According to r²SCAN+rVV10, Hf3Si4C3Ge4 (space group R3m) has an electronic DOS in a window of about ±0.4 eV centered on the Fermi energy of 0.377 states/eV per atom. According to PBE+D3(BJ), TaWMo<sub>2</sub>S<sub>8</sub> (space group #25) (+1.6% uniaxial strain parallel to [001]) has a first-shell S bond distance (max.) of 2.453 Å and a strain averaged over the two transverse directions of -0.251 %. At the GLLB-SC level, PtS<sub>2</sub> (space group #227) (same cell size and shape as SnS<sub>2</sub>) shows a computed direct band gap of 1.976 eV. At the PET-MAD-S 1.6 (machine-learned potential) level, Ca<sub>3</sub>CTe (space group #221) (-0.75% uniaxial strain parallel to [001]) shows an average volume per atom of 24.8 Å^3/atom. Experiment gives ZrO2 (phase not stated) a band gap of 5.8 eV (gate oxide). At the HSE06@PBE level, anatase-type ZrO2 (space group I41/amd) shows a computed E<sub>gap</sub> of 5.94 eV. According to DFT-PBE, Na<sub>2</sub>TaNbO<sub>6</sub> (space group #146) (+2% biaxial (0001) strain at constant perpendicular cell length) has an average nearest-neighbor distance of 2.024 Å, a shortest Nb–neighbor distance in the first coordination shell of 1.917 Å and a first-shell Nb bond distance (max.) of 2.155 Å. According to PBE+D3(BJ), SiSe<sub>2</sub> (space group #72) (+1.5% (100) biaxial strain) has a lowest optical phonon frequency at Γ (imaginary shown as negative) of 55.37 cm⁻¹, a one-third of the trace of the high-frequency dielectric tensor of 5.469 and a long-wavelength index of refraction (isotropic average) of 2.339. Measurements on unstrained MnSnO3 (R-3) find a volume of 12.02 Å³/atom (diffraction). According to DFT-PBE, ilmenite-type MnSnO<sub>3</sub> (-1.5% (0001) biaxial strain) has an average volume per atom of 12.2 Å^3/atom. According to DFT-PBE, Gd2CoGa4Al4 (space group P4/mmm) (+3.6% shear strain between [110] and [001]) has an electronic DOS in a window of about ±0.4 eV centered on the Fermi energy of 0.420 states/eV per atom, a spin polarization P close to the Fermi level of -18.51 %, a maximum local spin moment of 6.779 μB, a strain-induced change in total energy of 4.197 meV per atom and a shear stress of 2.051 GPa. According to r²SCAN+rVV10, BiAlO3 (space group P63/mmc) (on the lattice of LuAlO3) has a hole eff. mass (directional harmonic avg.) of 1.199 m₀. At the SevenNet-l3i5 (machine-learned potential) level, Sn<sub>2</sub>GeSiO<sub>8</sub> (space group #12) shows an enthalpy of formation of -1.78 eV per atom. Experimentally, unstrained GaAs (zincblende, F-43m) has a band gap of 1.4 eV. According to hybrid DFT (HSE06), wurtzite GaAs (space group #186) (+1.5% biaxial (0001) strain at constant perpendicular cell length) has a computed E<sub>gap</sub> of 1.08 eV.